Simulation summary

InScAl2O6 (P2_1/c) was studied in MACE-MPA-0 (machine-learned potential), where its volume equals 11.2 A^3/atom.
Within PBEsol, MgCdSSe (P3m1) is found to have a volume of 25.3 A^3/atom.
Au2CuSn3 (P-3m1) was studied in PBEsol, where its volume equals 21.1 A^3/atom.
Within MACE-MPA-0 (machine-learned potential), GaScN2 (R3m) is found to have a volume of 13.2 A^3/atom.
Within r2SCAN+rVV10, Sn2PtS3Se3 (Cm) is found to have a volume of 23.2 A^3/atom.
When Cs2GeF6 (Fm-3m) is measured, the volume is 20.18 Å³/atom (diffraction). Within PBE+D3(BJ), Cs2GeF6 (cesium hexafluorogermanate) (Fm-3m) is found to have a volume of 20.9 A^3/atom.
gamma-titanium aluminide was studied in PET-MAD-S 1.6 (machine-learned potential), where its volume equals 16.1 A^3/atom.
Within PET-OMAD-S (machine-learned potential), GeSi4C (P3m1) is found to have a volume of 17.0 A^3/atom.
CdHgSSe (P3m1) was studied in Stillinger-Weber (force field), where its volume equals 26.4 A^3/atom.
Within SevenNet-l3i5 (machine-learned potential), InTaO2S2 (Cmmm) is found to have a volume of 17.1 A^3/atom.
Within PBEsol, Hf4CN (Cmmm) is found to have a volume of 15.5 A^3/atom.
Measurements on PbTiO3 (P4mm) find a volume of 12.68 Å³/atom (298 K, diffraction). tetragonal PbTiO3 (P4mm) was studied in PBEsol, where its volume equals 12.6 A^3/atom.